Calculations on AgTeS in P213 with PBEsol yield an average volume per atom of 22.8 Å3/atom. With r2SCAN, we obtain for CdHSbSr in P3m1 an average volume per atom of 24.1 Å3/atom. With r²SCAN+D4, we obtain for IrAsTe in P213 an average volume per atom of 19.7 Å3/atom. With r²SCAN+rVV10, we obtain for Cl3Cs2ISn in Cm an average volume per atom of 39.9 Å3/atom. With r²SCAN+rVV10, we obtain for K3SeF in Pnma an average volume per atom of 26.0 Å3/atom. Calculations on Mg2Ti4C3O3 in P-3m1 with PBEsol yield an average volume per atom of 9.8 Å3/atom. With r²SCAN+D4, we obtain for F2GeO in C2/c an average volume per atom of 10.6 Å3/atom. With r2SCAN, we obtain for the potassium iridium boride KIr2B2 in I4/mmm an average volume per atom of 18.2 Å3/atom. Calculations on Ba2GaGeN in P2_1/m with r²SCAN+rVV10 yield an average volume per atom of 26.6 Å3/atom. As measured, Ba2GaGeN (P21/m) has a volume of 26.90 Å³/atom (diffraction). Calculations on InPPbSe in P3m1 with rev-vdW-DF2 yield an average volume per atom of 29.6 Å3/atom. With r2SCAN, we obtain for Ca2Cl3NNa2 in P-3m1 an average volume per atom of 20.1 Å3/atom. Calculations on tetragonal BiOBr in P4/nmm with HSE06+D3 yield an average volume per atom of 20.0 Å3/atom. In experiments on it, the volume is 20.64 Å³/atom (diffraction). With PBE, we obtain for LaN2NbS in P4mm an average volume per atom of 18.2 Å3/atom. Calculations on the cesium lithium scandium chloride Cs2LiScCl6 in Fm-3m with HSE06 yield an average volume per atom of 27.6 Å3/atom. In the lab, Cs2LiScCl6 (R-3m) shows a volume of 27.66 Å³/atom (diffraction). Calculations on Li2HfAs2 in P-3m1 with r2SCAN yield an average volume per atom of 18.4 Å3/atom. With r2SCAN, we obtain for the barium lead chloride BaPbCl4 in P4/mmm an average volume per atom of 30.7 Å3/atom. Calculations on Sr2Pt in Fm-3m with r2SCAN yield an average volume per atom of 33.1 Å3/atom. Calculations on BiI2Cl in C2/m with r²SCAN+D4 yield an average volume per atom of 40.2 Å3/atom. With r²SCAN+U, we obtain for the manganese fluoride MnF4 in I-42d an average volume per atom of 21.6 Å3/atom. Calculations on CaCl6Te in R-3 with r²SCAN+rVV10 yield an average volume per atom of 26.9 Å3/atom. Calculations on the platinum germanide PtGe2 in Fm-3m with r2SCAN yield an average volume per atom of 18.1 Å3/atom. Measurements on PtGe2 (Pnnm) find a volume of 17.39 Å³/atom (diffraction). With vdW-DF3-opt2, we obtain for TiP2O6F2 in P-3m1 an average volume per atom of 12.8 Å3/atom. With r2SCAN, we obtain for the copper indium selenide CuIn5Se8 in F-43m an average volume per atom of 25.5 Å3/atom. With r2SCAN, we obtain for the lanthanum scandium antimonide La3ScSb2 in P-4m2 an average volume per atom of 31.6 Å3/atom.